DFT results

With r²SCAN, we obtain for Zr2VRe3 (space group P63/mmc) a bulk elastic modulus of 239 GPa. Calculations on RbGeIO6 (space group P312) with HSE06 yield a HSE06 bulk modulus of 62 GPa, an elastic shear modulus μ at the HSE06 level of 30 GPa and a Young's modulus calculated with HSE06 of 78 GPa. With r²SCAN+U fit to orders, we obtain for VF2 (space group P42/mnm) (transition: Néel) a Curie–Weiss temperature ΘCW from exchange parameters fitted to magnetic orderings of -21 K. When it is measured, the Curie-Weiss temperature is -80 K (tetragonal). Calculations on BaOs2O6 (space group P-31m) with r²SCAN yield a calculated density of 7.43 g/cm3, a ΔE vs. competing phases of 33 meV atom⁻¹ and an E_coh of 5.59 eV/atom. Calculations on CaOsSi (space group P4/nmm) with r²SCAN yield a calculated density of 7.07 g/cm3, a ΔE vs. competing phases of -31 meV atom⁻¹, an E_coh of 5.50 eV/atom and a Fermi-level density of states of 0.37 per eV per atom. With r²SCAN+rVV10, we obtain for RbF3 (space group R-3m) a shear modulus μ of 13 GPa and an elastic modulus of 35 GPa. Calculations on NbNiB (space group Cmcm) with GGA-PBE yield a net magnetization of 0.00 μB/atom. Calculations on TlS (space group C2) with HSE06 yield a calculated minimum direct band gap of 1.74 eV. In the lab, it shows a band gap of 0.9 eV (thermal gap from electrical transport). With r²SCAN, we obtain for VMoRe2 (space group Fm-3m) a calculated density of 14.81 g/cm3, a ΔE vs. competing phases of 46 meV atom⁻¹, an E_coh of 6.53 eV/atom and a Fermi-level density of states of 0.79 per eV per atom. Calculations on Na2FeO4 (space group Fd-3m) with r²SCAN yield a highest magnetic moment on any atom of 1.22 Bohr magnetons, a spontaneous magnetization of 0.00 T and an energy by which FM order is favored over the best competing order of -42 meV per magnetic atom. With HSE06, we obtain for LiAcTiO4 (space group I-4) a net magnetization of 0.00 μB/atom. With r²SCAN, we obtain for FeCo2Ni (space group I-4) a net magnetization of 1.80 μB/atom.